1. monoclinic tungsten diphosphide, uniaxial ε_[001] = +3%, ε⊥ = 0: PBE computed bandgap 0.00 eV [measured: unstrained WP2 (Cmc21): band gap 0 eV (a metal, no gap)]
2. tetragonal In3Ga2AlAs6 [P-4m2, no. 115]: PBEsol lowest zone-center optical phonon frequency (negative if imaginary) 42.53 cm^-1
3. orthorhombic Sr3HfPb2O9 [Cmmm, no. 65]: SevenNet-0 (machine-learned potential) mean atomic volume 15.3 A^3/atom
4. HfNbS4, isolated sheet, biaxial strain ε∥ = +2%: PBEsol workfunction 5.39 eV
5. tetragonal ordered Hg0.5Zn0.5Te [P-4m2, no. 115], (110) in-plane biaxial strain of +1.5%: Stillinger-Weber (force field) mean atomic volume 31.3 A^3/atom
6. rhombohedral Cu3TeS3Cl [R3m, no. 160], (10-10) in-plane biaxial strain of -0.8%: PBE (remark: doubtful) hole effective mass (harmonic mean over directions) 0.938 m0
7. rhombohedral AlSbTe3 [R3m, no. 160]: PBE+D3(BJ) ρ 6.155 g/cc, average distance from each atom to its closest neighbor 2.864 Å, unit-cell parameter a 4.101 Å, length of lattice vector c 29.54 Å, average Al-site bond length (6 nearest neighbors) 2.830 Å
8. H4GaNF4 [I4/mcm]: PBE+D3(BJ) ΔEf -1.62 eV atom⁻¹
9. monoclinic ScInGaN3 [Cm, no. 8], under biaxial strain of +1.6% in the (100) plane, other dimensions fixed: PBEsol strain energy Es 6.827 meV/atom, average in-plane stress (σxx + σyy)/2 (tensile > 0) 5.348 GPa
10. Al3Ga3N4Sb2 [P3m1]: LDA DOS near EF (about ±0.4 eV) 0.184 states/eV per atom
11. tetragonal Sc4AlGaN6 [P4/nmm, no. 129], under biaxial strain of +1.5% in the (100) plane, other dimensions fixed: PBEsol average distance from each atom to its closest neighbor 2.151 Å, shortest center-to-vertex distance in the Sc coordination polyhedron 2.130 Å, distance from scandium to the furthest atom in its first coordination sphere 2.353 Å
12. tetragonal copper indium oxide [P4mm, no. 99], under 2 GPa: revPBE DOS near EF (about ±0.2 eV) 0.329 states/eV per atom, ⟨vF⟩ 5.223 10⁵ m/s
13. monoclinic ordered Sn0.25Si0.75O2 [C2/m, no. 12]: PBEsol unit-cell parameter a 8.576 Å, length of lattice vector b 5.681 Å, length of lattice vector c 4.359 Å, ρ 5.177 g/cc, average distance from each atom to its closest neighbor 1.808 Å, ∠(a, c) of the conventional cell 91.63 deg
14. cubic Zn2PtGa [F-43m, no. 216]: r²SCAN DOS near EF (about ±0.2 eV) 0.229 states/eV per atom, ⟨vF⟩ 11.47 10⁵ m/s
15. rhombohedral HfSiC2 [R3m, no. 160]: PBE lowest zone-center optical phonon frequency (negative if imaginary) 134.3 cm^-1
16. monoclinic AuCu3Sn4 [P2/m, no. 10]: PBEsol unit-cell parameter a 5.136 Å, length of lattice vector b 4.195 Å, length of lattice vector c 7.201 Å, ρ 9.230 g/cc, average distance from each atom to its closest neighbor 2.616 Å, ∠(a, c) of the conventional cell 90.24 deg